tetragonal Ni3UO6 (space group I4/mmm) by r2SCAN+U → net magnetic moment 0.0 μB per atom
orthorhombic InBF4 (space group Pnma) by r2SCAN → net magnetic moment 0.0 μB per atom
monoclinic AlWO4 (space group C2/m) by r2SCAN+U → density 7.67 g/cm³, energy above competing phases -22 meV/atom [measured: density 7.69 g/cm³ (single crystal)]
tetragonal Pt2Sb (space group I4/mmm) by r2SCAN → volume 19 Å³ per atom
monoclinic MnC3S (space group C2/m) by r2SCAN → density 2.63 g/cm³, energy above competing phases 56 meV/atom, cohesive energy 6.20 eV/atom, states at Fermi level 0.00 per eV per atom
tetragonal CdMn2O4 (space group I41/amd) by PBE → formation energy -1.5 eV per atom
YAuSb2 (space group P4/nmm) by r2SCAN → shear modulus 26 GPa, Young's modulus 71 GPa
orthorhombic Co2Ni (space group Pnma) by r2SCAN → net magnetic moment 1.5 μB per atom
Li2VF6 (space group P-31m) by r2SCAN+rVV10 (remark: the magnetic order is undecided) → net magnetic moment 0.1 μB per atom
tetragonal In2AlClF4 (space group P4/mmm) by HSE06 → computed least direct gap 2.78 eV
hexagonal Ti2AuC (space group P63/mmc) by r2SCAN → net magnetic moment 0.0 μB per atom
tetragonal CsNaS (space group P4/nmm) by r2SCAN+rVV10 → volume 29 Å³ per atom [measured: volume 30.43 Å³/atom (diffraction)]